Computed values

formula, space group, system, theory, remark, result, lab value
trigonal ordered In0.25Ga0.75As0.75Sb0.25, P3m1, -, DFT (PBEsol), -, lattice parameter a 4.152 Å; unit cell dimension c 13.69 Å; calculated density 5.446 g/cm3; average distance from each atom to its closest neighbor 2.506 Å, -
Co9ZnGa2, P4/mmm, -, PET-OMat-S (machine-learned potential), -, K_0 173 GPa, -
orthorhombic NbW2Ge2Si4, Fmm2, "-2.25% uniaxial strain along [010], other dimensions held", r2SCAN meta-GGA, -, average distance from each atom to its closest neighbor 2.598 Å; smallest first-neighbour distance of silicon 2.571 Å; d_max from Si to its first coordination shell 2.694 Å, -
Mg3N2, P-3m1, -, DFT (PBEsol), -, strong-absorption edge at α = 10 × 10⁴ cm⁻¹ 3.124 eV; reflectivity at 589 nm 20.56 %; n at 589 nm 2.647; optical extinction coefficient at a wavelength of 589 nm 0.169; n at 193 nm 2.247; optical extinction coefficient at a wavelength of 193 nm 1.766, "Mg3N2 (Ia-3): refractive index = 2.3 (film, at 886 nm, spectroscopic ellipsometry)"
cubic Rb2AuTlF6, Fm-3m, on the lattice of Rb2AgTlF6, r2SCAN meta-GGA, -, average distance from each atom to its closest neighbor 2.410 Å, -
monoclinic CaMgY2O8, Cm, -, r2SCAN meta-GGA, -, atomic volume 12.8 Å3/atom, -
PoCl2, P4/mmm, started as P4/mmm, DFT (PBEsol), -, E_form -0.33 eV atom⁻¹, -
Co2BC, P-6m2, -, SevenNet-l3i5 (machine-learned potential), -, K_0 438 GPa, -
CdGaBiTe, R3m, on the lattice of CdGaSbTe, HSE06 hybrid DFT, -, theoretical band gap 0.00 eV, -
BeP2, P21/c, "+1% biaxial strain in the (010) plane, other dimensions held", CHGNet 0.3.0 (machine-learned potential), -, "E_strain 1.663 meV/atom; average in-plane normal stress (+ tensile, − compressive) 1.621 GPa", -
monoclinic CsBi2NbSe6, C2/m, -, r2SCAN meta-GGA, -, theoretical E_g (direct) 0.927 eV, -
triclinic C12H16NiO2S8, P-1, -, DD-r2SCANH, -, theoretical band gap 1.47 eV, -
tetragonal ordered Ba0.8Ca0.2O, I4/m, on the lattice of Sr4CaO5, DFT (PBEsol), -, K_0 117 GPa, -
Pb3TaZr2O9, P-3m1, -, DFT (PBEsol), -, atomic volume 13.9 Å3/atom, -
rhombohedral HfZn3Ga3, R-3m, -0.5% biaxial strain in the (0001) plane, r2SCAN+SOC, -, theoretical band gap 0.00 eV, -
Ge3Bi2Se3Te3, R3m, -, r2SCAN+rVV10, -, E_form -0.20 eV atom⁻¹, -
orthorhombic NiCo3Si8, Cmmm, -1.6% biaxial strain in the (001) plane, PET-OMAD-S (machine-learned potential), -, atomic volume 12.3 Å3/atom, -
tetragonal AsGaO2S, P4mm, -, r2SCAN meta-GGA, -, directionally averaged hole effective mass (harmonic mean) 0.568 m_0, -
Ni5Cu3In4, P3m1, -, r2SCAN-L, -, atomic volume 14.2 Å3/atom, -
hexagonal Sc2InSe, P6_3/mmc, -, SG4, -, atomic volume 21.8 Å3/atom, -
trigonal HfV2SSe5, P3m1, -, DFT-LDA, doubtful: it includes the strain energy of another functional's geometry, E_form -0.87 eV atom⁻¹, -
CTe2, Cmce, at 4 GPa, HSE06+D3(BJ), -, density of electronic states g(E) within roughly 0.2 eV on either side of the Fermi level 0.156 states/eV per atom; arithmetic mean of the Voigt and Reuss shear moduli 19.19 GPa; Hill Young's modulus E_H 44.29 GPa, -
rhombohedral NbSeSH, R3m, -, PET-OMat-S+D3(BJ) (machine-learned potential), -, atomic volume 15.5 Å3/atom, -
SrCuSb, P63/mmc, -, WC, -, density of electronic states g(E) within roughly 0.2 eV on either side of the Fermi level 0.161 states/eV per atom, -